Computed values

VNb₄N₅ (P6₃/mmc)
functional: DFT-r2SCAN
largest atomic magnetic moment: 1.39 μB
saturation magnetization: 0.00 T
modulus of the electron spin polarization P(E_F): 0.00 %
ferromagnetic stabilization energy relative to the lowest competing magnetic order: -157 meV per magnetic atom

Fe₄KSb₁₂ skutterudite
functional: DFT-r2SCAN
largest atomic magnetic moment: 1.67 μB
saturation magnetization: 0.00 T
modulus of the electron spin polarization P(E_F): 0.00 %
ferromagnetic stabilization energy relative to the lowest competing magnetic order: -53 meV per magnetic atom

MoSc₄N₄ (I4/mmm)
functional: DFT-r2SCAN
largest atomic magnetic moment: 1.11 μB
saturation magnetization: 0.00 T
modulus of the electron spin polarization P(E_F): 0.00 %
ferromagnetic stabilization energy relative to the lowest competing magnetic order: -189 meV per magnetic atom

VO (P42/mmc)
functional: r2SCAN+U
largest atomic magnetic moment: 1.80 μB
saturation magnetization: 0.00 T
ferromagnetic stabilization energy relative to the lowest competing magnetic order: -124.1 meV per magnetic atom

Al₂FeTa (P1)
functional: DFT-r2SCAN
largest atomic magnetic moment: 2.64 μB
modulus of the electron spin polarization P(E_F): 6 %
ferromagnetic stabilization energy relative to the lowest competing magnetic order: -26 meV per magnetic atom

PtRh₂Fe₆ (P3̄m1)
functional: DFT-r2SCAN
largest atomic magnetic moment: 3.26 μB
saturation magnetization: 2.06 T
modulus of the electron spin polarization P(E_F): 65 %
ferromagnetic stabilization energy relative to the lowest competing magnetic order: 65 meV per magnetic atom

Cr₂MnS₄ (C2/m)
functional: DFT-r2SCAN
largest atomic magnetic moment: 4.23 μB
saturation magnetization: 0.00 T
ferromagnetic stabilization energy relative to the lowest competing magnetic order: -52 meV per magnetic atom
lab value: Cr2MnS4 (Fd-3m): ordered moment 4.7 μB (powder, for Mn, 4.2 K, neutron diffraction), saturation moment per atom 0.1757 μB (single crystal, 1.8 K, SQUID magnetometry)

CaMnSiO5 (C2/c)
functional: r2SCAN+U
largest atomic magnetic moment: 2.46 μB
saturation magnetization: 0.00 T
ferromagnetic stabilization energy relative to the lowest competing magnetic order: -24 meV per magnetic atom

Mn₂Ba₂F₁₁ (P3₂)
functional: r2SCAN+U
remark: the magnetic order is undecided
largest atomic magnetic moment: 3.21 μB
saturation magnetization: 0.37 T
ferromagnetic stabilization energy relative to the lowest competing magnetic order: 0.0 meV per magnetic atom

La3Co4Ni11 (Cmmm)
functional: DFT-r2SCAN
largest atomic magnetic moment: 1.94 μB
modulus of the electron spin polarization P(E_F): 40 %
ferromagnetic stabilization energy relative to the lowest competing magnetic order: 12 meV per magnetic atom

PtVSbS6 (P-1)
functional: r2SCAN+rVV10
largest atomic magnetic moment: 1.59 μB
ferromagnetic stabilization energy relative to the lowest competing magnetic order: -12 meV per magnetic atom

Ru₃O₄ (Pmn2₁)
functional: DFT-r2SCAN
largest atomic magnetic moment: 0.81 μB
saturation magnetization: 0.00 T
modulus of the electron spin polarization P(E_F): 0.00 %

GaRu₈CrTi₃Ge₃ (Pm3̄m)
functional: DFT-r2SCAN
largest atomic magnetic moment: 2.36 μB
saturation magnetization: 0.00 T
modulus of the electron spin polarization P(E_F): 0.00 %
ferromagnetic stabilization energy relative to the lowest competing magnetic order: -21 meV per magnetic atom

NiSi₂Se₅F (P1̄)
functional: r2SCAN+rVV10
remark: the magnetic order is undecided
largest atomic magnetic moment: 0.89 μB
saturation magnetization: 0.06 T
modulus of the electron spin polarization P(E_F): 93 %
ferromagnetic stabilization energy relative to the lowest competing magnetic order: 0.0 meV per magnetic atom

Lu2NiO4 (P-1)
functional: r2SCAN+U
largest atomic magnetic moment: 1.66 μB
saturation magnetization: 0.00 T
ferromagnetic stabilization energy relative to the lowest competing magnetic order: -73 meV per magnetic atom

K7Ti7SbTe13 (P1)
functional: DFT-r2SCAN
remark: the magnetic order is undecided
largest atomic magnetic moment: 0.95 μB
saturation magnetization: 0.08 T
ferromagnetic stabilization energy relative to the lowest competing magnetic order: 0.0 meV per magnetic atom

Na₂Mn(SeO₄)₂·2H₂O (P2₁/c)
functional: r2SCAN+U
largest atomic magnetic moment: 4.27 μB
saturation magnetization: 0.00 T
ferromagnetic stabilization energy relative to the lowest competing magnetic order: -3 meV per magnetic atom

VSrO₃ (P6₃/mmc)
functional: DFT-r2SCAN
largest atomic magnetic moment: 0.79 μB
saturation magnetization: 0.19 T
modulus of the electron spin polarization P(E_F): 98 %
ferromagnetic stabilization energy relative to the lowest competing magnetic order: 29 meV per magnetic atom

TiFeCu₄O₆ (C2/m)
functional: r2SCAN+U
largest atomic magnetic moment: 3.90 μB
saturation magnetization: 0.00 T
ferromagnetic stabilization energy relative to the lowest competing magnetic order: -21 meV per magnetic atom

Co4MnO8 (P21/c)
functional: DFT-r2SCAN
largest atomic magnetic moment: 2.42 μB
saturation magnetization: 0.00 T
ferromagnetic stabilization energy relative to the lowest competing magnetic order: -52 meV per magnetic atom

OsBi₃O₇ (P2₁)
functional: DFT-r2SCAN
largest atomic magnetic moment: 1.15 μB
saturation magnetization: 0.00 T
ferromagnetic stabilization energy relative to the lowest competing magnetic order: -214 meV per magnetic atom

Nb15Fe16Sb16 (I-43m)
functional: DFT-r2SCAN
remark: the magnetic order is undecided
largest atomic magnetic moment: 1.46 μB
saturation magnetization: 0.00 T
modulus of the electron spin polarization P(E_F): 0.00 %
ferromagnetic stabilization energy relative to the lowest competing magnetic order: -47 meV per magnetic atom

Ir₂CoMn (P4/mmm)
functional: DFT-r2SCAN
largest atomic magnetic moment: 3.61 μB
saturation magnetization: 0.22 T
modulus of the electron spin polarization P(E_F): 47 %
ferromagnetic stabilization energy relative to the lowest competing magnetic order: -85 meV per magnetic atom

ScFe₂CaN₃ (P2/m)
functional: DFT-r2SCAN
largest atomic magnetic moment: 3.03 μB
saturation magnetization: 0.00 T
modulus of the electron spin polarization P(E_F): 0.00 %
ferromagnetic stabilization energy relative to the lowest competing magnetic order: -343 meV per magnetic atom

Fe₂Bi₂O₅ (P3̄)
functional: r2SCAN+U+rVV10
largest atomic magnetic moment: 4.00 μB
saturation magnetization: 0.00 T
modulus of the electron spin polarization P(E_F): 1 %
ferromagnetic stabilization energy relative to the lowest competing magnetic order: -178 meV per magnetic atom

CrGe₃ (Pmma)
functional: DFT-r2SCAN
largest atomic magnetic moment: 3.29 μB
saturation magnetization: 0.00 T
modulus of the electron spin polarization P(E_F): 0.00 %

TmMnB4 (Pbam)
functional: DFT-r2SCAN
remark: 4f moments left out
largest atomic magnetic moment: 1.95 μB
saturation magnetization: 0.00 T
modulus of the electron spin polarization P(E_F): 0.00 %
ferromagnetic stabilization energy relative to the lowest competing magnetic order: -17 meV per magnetic atom

CuFe₂Zr (R3m)
functional: DFT-r2SCAN
remark: the magnetic order is undecided
largest atomic magnetic moment: 3.15 μB
saturation magnetization: 0.80 T
modulus of the electron spin polarization P(E_F): 3 %
ferromagnetic stabilization energy relative to the lowest competing magnetic order: 0.0 meV per magnetic atom

MnFeF6 (C2/c)
functional: r2SCAN+U
largest atomic magnetic moment: 4.07 μB
saturation magnetization: 0.00 T
ferromagnetic stabilization energy relative to the lowest competing magnetic order: -62 meV per magnetic atom

VF3 (R-3c)
functional: r2SCAN+U+rVV10
remark: the magnetic order is undecided
largest atomic magnetic moment: 1.55 μB
saturation magnetization: 0.49 T
ferromagnetic stabilization energy relative to the lowest competing magnetic order: 0.2 meV per magnetic atom

AlAgCrWVTa (P4/nmm)
functional: DFT-r2SCAN
remark: the magnetic order is undecided
largest atomic magnetic moment: 1.57 μB
saturation magnetization: 0.00 T
modulus of the electron spin polarization P(E_F): 0.00 %
ferromagnetic stabilization energy relative to the lowest competing magnetic order: -59 meV per magnetic atom

BaCuFeO3 (Pna21)
functional: r2SCAN+U
largest atomic magnetic moment: 3.67 μB
saturation magnetization: 0.00 T
ferromagnetic stabilization energy relative to the lowest competing magnetic order: -132 meV per magnetic atom